Within PBEsol, HfTaSi (space group Pnma) is found to have a formation enthalpy of -0.74 eV per atom. Within PBEsol, Ti2CN (space group R-3m) is found to have a formation enthalpy of -1.45 eV per atom. Within PET-OMat-S (machine-learned potential), SnGeSi6 (space group P-42m) is found to have a formation enthalpy of 0.08 eV per atom. HfSnSi2O8 (space group Pmmm) was studied in MACE-MPA-0 (machine-learned potential), where its formation enthalpy equals -2.53 eV per atom. NbSSe (space group P-3m1) (P-3m1 configuration, 15% heteroatomic pairs) was studied in LDA (remark: doubtful: it includes the strain energy of another functional's geometry), where its formation enthalpy equals -1.05 eV per atom. Within PBEsol, Ni3Ag3Sn2 (space group Pm) is found to have a formation enthalpy of -0.01 eV per atom. Within PBEsol, Ir4SiGe3 (space group R3) is found to have a formation enthalpy of -0.29 eV per atom. Within LDA, rhodium(IV) oxide (RhO2) (space group Fm-3m) is found to have a formation enthalpy of -0.84 eV per atom. As measured, RhO2 (P42/mnm) has a formation enthalpy of -244.9 kJ/mol (powder, 298.15 K, solid-state EMF cell). MgCdW2O8 (space group P2) was studied in PBE, where its formation enthalpy equals -2.14 eV per atom. Within PBE, sodium zinc antimonide (NaZnSb) (space group P4/nmm) is found to have a formation enthalpy of -0.32 eV per atom. PbAl2TiO6 (space group P4/mmm) was studied in PBEsol, where its formation enthalpy equals -2.23 eV per atom. Within PBE, WMoO6 (space group Cmm2) is found to have a formation enthalpy of -2.07 eV per atom. Within r2SCAN, Pb2ZrRuO6 (space group P4/mmm) (remark: doubtful: it includes the strain energy of another functional's geometry) is found to have a formation enthalpy of -1.91 eV per atom. Within r2SCAN, YLiTi2O6 (space group Pmn21) is found to have a formation enthalpy of -3.39 eV per atom. Within r2SCAN+D4, Mg3Cu2P2S (space group P4/mmm) (remark: doubtful: it includes the strain energy of another functional's geometry) is found to have a formation enthalpy of -0.67 eV per atom. Within PET-MAD-S 1.6+D3(BJ) (machine-learned potential), Mg3S2Se (space group P3m1) is found to have a formation enthalpy of -1.63 eV per atom. Within PBEsol, SrTiN2 (space group P-6m2) is found to have a formation enthalpy of -0.50 eV per atom. Ga5AlSb6 (space group P3m1) was studied in PBEsol, where its formation enthalpy equals -0.12 eV per atom. Within PBEsol, Ge3Sn (space group P21/m) is found to have a formation enthalpy of 0.08 eV per atom. Within vdW-DF2, WAg (space group Cmmm) is found to have a formation enthalpy of 0.67 eV per atom. Within r2SCAN, AuNiZn2 (space group Fm-3m) (remark: doubtful: it includes the strain energy of another functional's geometry) is found to have a formation enthalpy of -0.16 eV per atom. Within PW91, lanthanum indium oxide (LaInO3) (space group P3m1) (remark: doubtful: it includes the strain energy of another functional's geometry) is found to have a formation enthalpy of -2.35 eV per atom. Within r2SCAN, SnZn2SeTe2 (space group P-3m1) is found to have a formation enthalpy of -0.29 eV per atom. Within PBEsol, Pb8S2Se3Te3 (space group Pmm2) (remark: doubtful: it includes the strain energy of another functional's geometry) is found to have a formation enthalpy of -0.42 eV per atom.